Computed values

LDA gives CdSnCl6 (cadmium tin chloride) [#148] (remark: without LO-TO splitting) a highest optical phonon frequency at Γ of 301 cm-1.

PBEsol+D3(BJ) gives SeO2 [P42/mbc] a calculated VBM–CBM gap of 3.42 eV.

PET-MAD-S 1.6+D3(BJ) (machine-learned potential) gives chalcopyrite CdGeAs2 [#122] (pressure: 2 GPa) an atomic volume of 24.1 Å³ per atom.

HSE06 gives intermetallic Mg5GaSn [#123] a density of states within about 0.2 eV of the Fermi energy of 0.241 states/eV per atom.

optPBE-vdW predicts that CaMg2P2O8 [P-3] has an E_form of -2.90 eV/atom.

HSE06 gives Mg2STe [#166] a calculated Eg^dir of 1.810 eV.

PBEsol predicts that Ga3In3N4As2 [#156] has an E_form of -0.03 eV/atom.

vdW-DF3-opt1 gives SnBe2SiP4 [#82] (under biaxial strain of +2% in the (001) plane) an atomic volume of 18.6 Å³ per atom.

MACE-MPA-0 (machine-learned potential) predicts that ScInBiO2 (scandium indium bismuth oxide) [#107] (under biaxial strain of -1.2% in the (001) plane) has an atomic volume of 18.4 Å³ per atom.

r2SCAN predicts that Zn2Hg2STe3 [#6] (remark: without LO-TO splitting) has a highest optical phonon frequency at Γ of 236 cm-1.

r2SCAN predicts that HgGaAsS [R3m] has a hole effective mass mh* harmonically averaged over directions of 0.102 mₑ.

Experimentally, AgGa0.5In0.5Se2 (alloy, I-42d) has a band gap of 1.4 eV (optical transmission edge). r2SCAN gives Ag2InGaSe4 (silver indium gallium selenide) [#121] a calculated Eg^dir of 0.273 eV.

PBEsol predicts that intermetallic Hf2MnFeRu4 [#139] has a calculated VBM–CBM gap of 0.00 eV.

vdW-DF3-opt2 predicts that intermetallic Ca4Ru [#221] has a softest optical mode frequency at q = 0 (negative if unstable) of 48.56 cm-1.

HSE12s predicts that MoB3 (molybdenum boride) [#166] (under biaxial strain of +2.4% in the (0001) plane) has a density of states within about 0.2 eV of the Fermi energy of 0.097 states/eV per atom, an energy relative to the unstrained structure of 19.99 meV per atom and an average in-plane normal stress (+ tensile, − compressive) of 14.48 GPa.

r2SCAN gives Al2Ga3N5 (aluminum gallium nitride) [#44] an incompressibility of 203 GPa.

PET-OMat-S (machine-learned potential) gives GeVAsO6 [#149] (remark: doubtful: the cell is unstable against strain in DFT) an elastic modulus C44 of 36.06 GPa, a Hill-averaged Poisson ratio of 0.318, an aggregate compressional wave velocity VP of 5.901 km/s, a transverse sound velocity vt of the polycrystalline aggregate of 3.046 km/s and a θD from elastic constants of 446.9 K.

rVV10 gives CdI2-type GeI2 (remark: without LO-TO splitting) a highest optical phonon frequency at Γ of 162 cm-1.

r²SCAN+D3(BJ)-ATM predicts that NaLiNb2O6 (sodium lithium niobium oxide) [#146] has an average high-frequency dielectric constant of 3.964, a static refractive index n(0) averaged over directions of 1.991 and a refractive index difference ne − no of -0.388.

LDA gives KZnSb (potassium zinc antimonide) [#129] (remark: without LO-TO splitting) a highest optical phonon frequency at Γ of 182 cm-1.

HSE06 gives In3Ga2Al2P7 (indium gallium aluminum phosphide) [#119] an atomic volume of 22.6 Å³ per atom.

In experiments on V2AlC (211 MAX phase, P63/mmc), the Young's modulus is 283 GPa and the Poisson's ratio is 0.2. In experiments on V2AlC (P63/mmc), the shear modulus is 116 GPa, the longitudinal speed of sound is 7.989 km/s (polycrystal, ultrasonic speeds of sound) and the transverse speed of sound is 4.913 km/s (polycrystal, ultrasonic speeds of sound). PET-OMAD-S (machine-learned potential) gives V2AlC (vanadium aluminum carbide) [#166] a VRH shear modulus G of 74.15 GPa, a VRH-averaged elastic modulus E of 192.9 GPa, a ΔE relative to P63/mmc of 49.41 meV per atom, a Hill-averaged Poisson ratio of 0.301, an aggregate compressional wave velocity VP of 7.249 km/s and a transverse sound velocity vt of the polycrystalline aggregate of 3.868 km/s.

HSE06 gives SrHfIrAl [F-43m] an atomic volume of 19.0 Å³ per atom.

LDA predicts that Nb5Ge [P2/m] has a density of states within about 0.4 eV of the Fermi energy of 0.863 states/eV per atom.

HLE17 gives BiSrBS4 [#12] a calculated VBM–CBM gap of 2.30 eV.

HSE06 gives AlGaSe5 (aluminum gallium selenide) [#82] (remark: doubtful) a hole effective mass mh* harmonically averaged over directions of 0.638 mₑ.

vdW-DF-C09 predicts that WNi2 [Immm] has a density of states within about 0.2 eV of the Fermi energy of 0.611 states/eV per atom and a mean Fermi velocity ⟨vF⟩ of 4.100 10⁵ m/s.

rev-vdW-DF2 predicts that PtSe2Br6 [P-1] (remark: doubtful) has a hole effective mass mh* harmonically averaged over directions of 0.713 mₑ.

r²SCAN+D3(BJ)-ATM gives In2GaP2As [C2] (remark: doubtful: it includes the strain energy of another functional's geometry) a formation energy referenced to the C222 phases of Ga3P2As and In3P2As of 13.25 meV per atom.

HSE06 predicts that cristobalite-type AlPO4 [I-4] (+0.75% uniaxial strain along [100]) has a calculated Eg^dir of 7.492 eV, an energy relative to the unstrained structure of 0.011 meV per atom and a stress along the uniaxial loading direction (positive for tension) of 0.416 GPa.

HSE06 predicts that Bi4Se3O4 [#38] has an atomic volume of 19.7 Å³ per atom.

PET-MAD-S 1.6 (machine-learned potential) predicts that Cs2RbIr3S6 [Cm] has a transverse sound velocity vt of the polycrystalline aggregate of 2.361 km/s and a θD from elastic constants of 278.5 K.